First-principles data

In3As2Sb in Imm2 by GGA-PBEsol → cell volume per atom 30.3 Å^3/atom
GaAs, at 3 GPa by GW (G₀W₀@PBE) → calculated VBM–CBM gap 1.56 eV [experiment: GaAs (sphalerite, F-43m) at ambient pressure: band gap = 1.43 eV (at Γ)]
KYSi2O6 in P4/mmm, at 4 GPa by HSE06@PBE → calculated lowest direct bandgap 6.540 eV
ferroelectric NaNO2, +1.6% uniaxial strain along [001] by GGA-PBEsol → d_max from O to its first coordination shell 1.267 Å, ⟨ε_⊥⟩ -0.301 %
ScIrSi3 in I4mm by SevenNet-0 (machine-learned potential) → Hill-averaged shear modulus G_H 22.36 GPa, isotropic Young's modulus in the Voigt–Reuss–Hill (VRH) scheme 63.43 GPa, elastic stiffness constant C11 136.5 GPa, elastic stiffness constant C12 104.9 GPa, elastic stiffness constant C13 138.9 GPa, elastic stiffness constant C33 242.2 GPa
Ta2O5 in Cmmm by GGA-PBE → cell volume per atom 14.1 Å^3/atom [experiment: Ta2O5 (Pmmm): volume = 12.73 Å³/atom (diffraction)]
Li4SrSe2I2 in P4/mmm by PET-OMat-S (machine-learned potential) (remark: without LO-TO splitting) → maximum zone-center phonon frequency (no LO-TO splitting) 384 cm^-1
TaW in Cmmm, on the lattice of HfW by LDA → near-Fermi-level density of states (DOS, window half-width ≈ 0.2 eV) 0.760 states/eV per atom, Fermi-surface average of v_F 6.318 10⁵ m/s
h-ScN in P63/mmc by HSE → calculated VBM–CBM gap 1.44 eV [experiment: ScN (Fm-3m): band gap = 0.9 eV]
Y3Ga4N7 in C2/m by GGA-PBEsol (remark: doubtful) → conduction-band effective mass 0.21 m0
Ti2VC3 in Immm, +1% biaxial strain in the (100) plane by TPSS → near-Fermi-level density of states (DOS, window half-width ≈ 0.2 eV) 0.329 states/eV per atom
AuSn8Sb in C222, +1.5% biaxial strain in the (001) plane by PET-OMAD-S (machine-learned potential) → cell volume per atom 26.8 Å^3/atom
SbVS4 in P63/mmc, on the lattice of SbVSe4 by vdW-DF-C09 → near-Fermi-level density of states (DOS, window half-width ≈ 0.4 eV) 0.663 states/eV per atom, spin polarisation near the Fermi level 53.67 %, maximum spin magnetic moment on a single atom 1.219 Bohr magnetons
AlB3N3P in P3m1 by GFN1-xTB (tight binding) (remark: without LO-TO splitting) → maximum zone-center phonon frequency (no LO-TO splitting) 1025 cm^-1
bromellite (BeO) by PBEsol+D3(BJ) → cell volume per atom 6.8 Å^3/atom [experiment: volume = 6.90 Å³/atom (diffraction)]
Bi2Se3, sheet by CHGNet 0.3.0 (machine-learned potential) → softest optical mode frequency at q = 0 (negative if unstable) 10.22 cm^-1
Bi4MnFe7O18 in P1 by PBE+U → maximum spin magnetic moment on a single atom 4.290 Bohr magnetons
GaAlO3 in R3 by GGA-PBE → conduction-band effective mass 0.32 m0
NaScF4 in R-3m by SCAN → enthalpy of formation -3.85 eV per atom
InScAsCl in R3m by rev-vdW-DF2 → softest optical mode frequency at q = 0 (negative if unstable) 45.71 cm^-1
ordered InP0.5Sb0.5 in P3m1, +0.5% biaxial strain in the (11-20) plane by GGA-PBEsol → cell volume per atom 30.0 Å^3/atom
GeSiO4 in Imm2 by GGA-PBEsol → enthalpy of formation -2.22 eV per atom
w-BN in P63mc, -1.2% uniaxial strain along [1-100] by GFN1-xTB (tight binding) → cell volume per atom 5.9 Å^3/atom [experiment: unstrained BN (F-43m): volume = 5.91 Å³/atom (diffraction)]
HfTiSi4 in Amm2, -3.6% biaxial strain in the (010) plane by GGA-PBE → cell volume per atom 14.7 Å^3/atom
MgCu2-type CaAl2 by GGA-PBE → enthalpy of formation -0.32 eV per atom [experiment: formation enthalpy = -100 kJ/mol]
MnFeNi6 in P4/mmm, at 5 GPa by GGA-PBEsol → cell volume per atom 10.5 Å^3/atom
Mo by GGA-PBEsol → cell volume per atom 15.3 Å^3/atom [experiment: volume = 15.57 Å³/atom (diffraction)]
MgHf2O5 in Cmcm by WC → calculated lowest direct bandgap 4.876 eV
HfMoN2 in Imm2 by GGA-PBEsol → near-Fermi-level density of states (DOS, window half-width ≈ 0.2 eV) 0.369 states/eV per atom
FeNbO4 in F222 by GGA-PBE → cell volume per atom 12.6 Å^3/atom [experiment: FeNbO4 (P2/c): volume = 10.82 Å³/atom (diffraction)]
TaNbV2O10 in Pm, +3.38% shear strain between [010] and [100] by HSE → calculated lowest direct bandgap 3.284 eV
CrBiMoSb3 in Pm, +2.4% uniaxial strain along [100] by MACE-MPA-0 (machine-learned potential) → cell volume per atom 24.3 Å^3/atom